Simulation summary

Crystal & Space group & System & Method & Volume [Å^3/atom] & experiment \\
\hline
orthorhombic MoN4Zn3 & Pmn21 & ε_biax = -1% in the (001) plane & r²SCAN+SOC & 11.9 & unstrained MoN4Zn3 (Pmn21): volume 12.33 Å³/atom (295 K, diffraction) \\
orthorhombic AlNiZn & Imma & - & r2SCAN & 14.7 & - \\